DFT results

formula & space group & case & theory & remark & result & measured \\
\hline
Sc4CdCu2Zn & R-3m, rhombohedral & +0.75% biaxial strain in the (0001) plane & PET-OMat-S (machine-learned potential) & - & energy relative to the unstrained cell 1.005 meV/atom; mean in-plane stress, positive in tension 1.126 GPa & - \\
C10H16N4O4 & P21/c, monoclinic & at 3 GPa & rVV10 & - & computed band gap 2.9 eV & - \\
FeAuBi4 & P2/m, monoclinic & - & BEEF-vdW & - & formation energy 0.2 eV per atom & - \\
β-MoSi2 & - & +3% uniaxial strain along [0001] & DFT-HSE06 & - & volume 13 Å³ per atom & unstrained MoSi2 (I4/mmm): volume 13.42 Å³/atom (diffraction) \\
TaGe & Immm & - & WC & - & density of states within about 0.2 eV of the Fermi level 0.229 states/eV per atom; mean Fermi velocity 4.027 10⁵ m/s & - \\
Zr8MnNi & C2/m & +1.5% uniaxial strain along [010] & DFT-PBEsol & - & volume 20 Å³ per atom & - \\
Ti2Co2SiGe & Pm & Pm order with 42% unlike pairs & DFT-r2SCAN & - & density of states within about 0.4 eV of the Fermi level 0.708 states/eV per atom; energy relative to the Pmc21 order with 25% unlike pairs 0.002 meV/atom & - \\
YTaN2O & P21/c, monoclinic & - & DFT-r2SCAN & - & volume 12 Å³ per atom & - \\
Ge7Si6C3 & R3m & - & GFN1-xTB (tight binding) & - & density of states within about 0.4 eV of the Fermi level 0.111 states/eV per atom & - \\
Hf3S4SeTe & P3m1, trigonal & -0.8% biaxial strain in the (0001) plane & rev-vdW-DF2 & - & density of states within about 0.2 eV of the Fermi level 0.225 states/eV per atom; energy relative to the unstrained cell 1.538 meV/atom; mean in-plane stress, positive in tension -1.233 GPa & - \\
anticotunnite Li2O & - & -0.75% uniaxial strain along [001] & PET-MAD-S 1.6+D3(BJ) (machine-learned potential) & - & volume 7 Å³ per atom & unstrained Li2O (Fm-3m): volume 8.23 Å³/atom (diffraction) \\
Sr2LuFeO6 & Fm-3m, cubic & - & DFT-r2SCAN & not the ground state; doubtful & hole mass (harmonic mean over directions) 1.526 m_e & - \\